First-principles data

When CrLaSrO₄ (space group No. 107) is calculated with DFT-HSE06, the electronic permittivity is 4.39, the refractive index is 2.09, the birefringence is 0.037, the reflectance below the gap is 0.125 and the electronic polarisability is 11.8 Å³ per formula unit.

We ran r²SCAN and r²SCAN+rVV10 on h-BN (space group P63/mmc) and found that its electronic permittivity is 3.88, its ionic permittivity is 1.37, its refractive index is 1.97, its birefringence is 0.466, its reflectance below the gap is 0.107 and its electronic polarisability is 2.06 Å³ per formula unit. Measurements on it find an electronic permittivity of 4.95 (hexagonal, in the basal plane, 298 K, pyrolytic, infrared reflectance), a refractive index of 1.8 (hexagonal (graphite-like), 300 K, infrared) and a size of the birefringence of 0.9 (hexagonal layered (hBN), single crystal, at 250 nm, optically negative, imaging spectroscopic ellipsometry).